Simulation summary

At the r2SCAN level, FeMn2B4 (space group #47) shows a cell volume per atom of 8.0 Å³/atom.
At the r2SCAN level, ZnY2GeO6 (space group #5) shows a crystallographic density D_x of 5.56 g/cm3, an energy above the convex hull of competing phases of 17 meV per atom and a cohesion energy of 5.91 eV atom⁻¹.
According to r2SCAN+rVV10, Sn2Ga2O5 (space group #5) has a cell volume per atom of 14.9 Å³/atom.
According to r2SCAN+U, Fe7Zn2O12 (space group #8) has a maximum local moment m_max of 3.99 Bohr magnetons, a magnetic polarization J of 0.00 T and a FM stabilisation energy against the most favourable competing order of -95 meV per magnetic atom.
According to r2SCAN, Ir9Ru4Mn3 (space group #166) has an enthalpy of formation of -0.15 eV atom⁻¹.
According to r2SCAN, In2WN4 (space group P21/c) has an enthalpy of formation of -0.16 eV atom⁻¹.
According to r2SCAN, In3Ge2 (space group #150) (NSP calculation) has an enthalpy of formation of 0.02 eV atom⁻¹.
Experimentally, Ti3O5 (C2/m) has a band gap of 0.14 eV. At the r2SCAN+DMFT at 600 K, paramagnetic level, Ti3O5 (space group Cmcm) (double counting: following, bands: r2scan, kelvin: 600) shows a gap in the paramagnetic DMFT spectral function of 0.0 eV, a largest long-lived local moment along one axis in paramagnetic DMFT of 0.82 Bohr magnetons and a largest equal-time local moment ⟨m_z²⟩^(1/2) from dynamical mean-field theory (DMFT) of 1.39 Bohr magnetons.